In the lab, KZnSb (P63/mmc) shows a volume of 31.24 Å³/atom (diffraction). According to PBEsol, KZnSb [F-43m] has a volume of 26.7 Å³/atom.
At the N12-SX level, SrMg2P2 [P-3m1] shows a calculated smallest direct gap of 2.977 eV.
According to GFN1-xTB (tight binding), ordered Ge0.5Si0.5C [R3m] has a calculated band gap of 0.72 eV.
At the MACE-MPA-0 (machine-learned potential) level, ordered Hf0.5Zr0.5Li [P4mm] shows an energy of formation of 0.10 eV/atom.
According to r²SCAN+D3(BJ), Si3GeTe4I4 [P1] (-2.25% biaxial strain in the (010) plane, other dimensions held) (remark: without LO-TO splitting) has a top optical phonon of 490 cm-1.
In the lab, Sr2Ge (Pnma) shows a volume of 33.67 Å³/atom (diffraction). According to SCAN, Sr2Ge (distrontium germanide) [Fm-3m] has a volume of 37.1 Å³/atom.
According to PBEsol, ordered Sr0.5Ca0.5IrFeSi2 [C222] has a lowest optical phonon at the zone centre (negative if imaginary) of 110.7 cm⁻¹.
According to PET-OMAD-S (machine-learned potential), WMoCuPt [Pmmm] (remark: without LO-TO splitting) has a top optical phonon of 211 cm-1.
According to TPSS, HfTeCl2 [R3m] has a mean electron mass of 0.62 m_e.
According to LDA (VWN), RbScO2 [P63/mmc] (at p = 4.5 GPa) has a calculated band gap of 3.35 eV.
At the r2SCAN level, GdLaO2 [C2/m] shows a net moment of 1.74 μB/atom.
At the PBEsol+DMFT level, PtRhAl2 [I4/mmm] shows a largest lasting moment of a d shell in the paramagnet of 0.000 μB, a largest instantaneous moment of a d shell of 1.108 μB and a mass enhancement of the quasiparticles of 1.037.
At the MS2 level, Cs2KAlCl6 [Fm-3m] (keeping the Cs2KScCl6 lattice) shows a calculated band gap of 5.07 eV.
According to LDA+U, GdVO4 [I41/amd] has a net moment of 1.17 μB/atom.
According to r²SCAN+D3(BJ), Ba2SrWO6 [C2/m] has a lowest optical phonon at the zone centre (negative if imaginary) of 60.39 cm⁻¹, a mean electronic relative permittivity of 4.115 and a long-wavelength refractive index (mean over directions) of 2.029.
According to PET-MAD-S 1.6+D3(BJ) (machine-learned potential), ordered BCl0.5Br2.5 [Pm] (at p = 4 GPa) has a volume of 23.2 Å³/atom.